DFT results

HSE06 hybrid DFT run on GaAl3PAs3 (Cm) finished: theoretical band gap = 2.07 eV
DFT (PBEsol) run on Cd-Rh-Ni-Sn compound CdRhNiSn (F-43m) finished: volume = 15.5 Å³/atom
GAM run on Hg3ZnSeTe3 (Pmm2), +2.4% biaxial strain in the (001) plane, other dimensions held finished: lowest optical phonon at the zone centre (negative if imaginary) = 20.12 cm⁻¹
r2SCAN+rVV10 run on V-Pd compound V5Pd (Cmmm), -2.25% uniaxial strain along [001], other dimensions held finished: density of states within about 0.2 eV of the Fermi level = 0.808 states/eV per atom, energy relative to the unstrained cell = 6.896 meV/atom, uniaxial stress, positive in tension = -7.599 GPa
RPA@r2SCAN run on RhNiP (F-43m) finished: formation energy = -0.54 eV/atom
r2SCAN meta-GGA run on Hf-Rh-Zn-Ga compound Hf3Rh6Zn2Ga (Immm) finished: mean distance from Ga to its 8 nearest neighbours = 2.690 Å
HISS run on ordered PtSe1.5Te0.5 (P3m1), -1% uniaxial strain along [1-100] finished: theoretical band gap = 0.00 eV
DFT (PBEsol) run on cadmium phosphide (CdP2) (P63/mmc) (remark: without LO-TO splitting) finished: highest zone-center phonon = 533 cm-1 [experiment: CdP2 (P43212): highest zone-centre phonon 465.7 cm⁻¹ (single crystal, infrared reflectance)]
PET-OMat-S (machine-learned potential) run on Zr-Ti-Au compound ZrTiAu (I4mm) finished: bulk modulus = 123 GPa
DFT (PBEsol) run on MgHgZnSSe2 (Cc) (remark: doubtful) finished: hole mass (harmonic mean over directions) = 0.262 m_e
HISS run on iron manganese boride (FeMn3B2) (Fmm2) finished: theoretical band gap = 0.00 eV
SOGGA11 run on V-Nb-In compound VNb6In (Pm-3) finished: density of states within about 0.2 eV of the Fermi level = 1.118 states/eV per atom
r2SCAN meta-GGA run on nickel boride (Ni3B) (R-3c) (remark: without LO-TO splitting) finished: highest zone-center phonon = 683 cm-1
DFT-LDA run on RbCu2AgTeSe (Cm) finished: volume = 27.6 Å³/atom
SG4 run on BeCd3S2Se2 (R3m), on the lattice of BeZn3S2Se2 finished: mean electronic relative permittivity = 6.726, long-wavelength refractive index (mean over directions) = 2.593
CHGNet 0.3.0 (machine-learned potential) run on InGa3PAs3 (R3m), +2% uniaxial strain along [1-100] finished: volume = 24.3 Å³/atom
HSE06 hybrid DFT run on Ba2MgSeO6 (Fm-3m), on the lattice of Ba2MgTeO6 finished: theoretical band gap = 2.41 eV
optB88-vdW run on ZrTiGe (I4/mmm) finished: density of states within about 0.4 eV of the Fermi level = 0.994 states/eV per atom
HSE06 hybrid DFT run on lanthanum lutetium oxide (La3LuO6) (P3m1), at 20 GPa finished: theoretical band gap = 5.35 eV
MACE-MPA-0+D3(BJ) (machine-learned potential) run on La2AlSbTe6 (Cm) (remark: without LO-TO splitting) finished: highest zone-center phonon = 231 cm-1
r2SCAN meta-GGA run on Ti-Nb compound Ti3Nb (Cmcm) finished: resistivity at 300 K = 107.0 μΩ cm
MACE-MPA-0 (machine-learned potential) run on In3Al2P2As3 (R3m) finished: volume = 25.7 Å³/atom
HSE06 hybrid DFT run on Ru3CN2 (Amm2) finished: theoretical band gap = 0.00 eV
HSE06 hybrid DFT run on calcium cadmium zinc oxide (CaCd2ZnO4) (Imma) finished: formation energy = -1.58 eV/atom
r2SCAN meta-GGA run on ordered BaS0.25Se0.75 (Pmmm) finished: formation energy = -2.40 eV/atom
PET-OMAD-S (machine-learned potential) run on Ga2PN (P4/mmm), -1.2% biaxial strain in the (001) plane finished: volume = 13.0 Å³/atom
LDA (VWN) run on LiLuSTe (P3m1) finished: theoretical band gap = 1.55 eV
PET-OMat-S (machine-learned potential) run on indium gallium antimonide (InGa2Sb3) (Imm2) finished: elastic Debye temperature = 217.6 K
DFT (PBEsol) run on TaGe2 (P6222) finished: density of states within about 0.2 eV of the Fermi level = 0.384 states/eV per atom
DFT-LDA run on scandium vanadium aluminum nitride (Sc2VAlN) (P4/mmm) finished: formation energy = -1.07 eV/atom
HSE06 hybrid DFT run on Nb-Cu compound NbCu2 (I4/mmm) (remark: doubtful: it includes the strain energy of another functional's geometry) finished: formation energy = 0.13 eV/atom
r2SCAN+rVV10 run on niobium germanide (Nb2Ge) (P4/nmm) finished: volume = 17.1 Å³/atom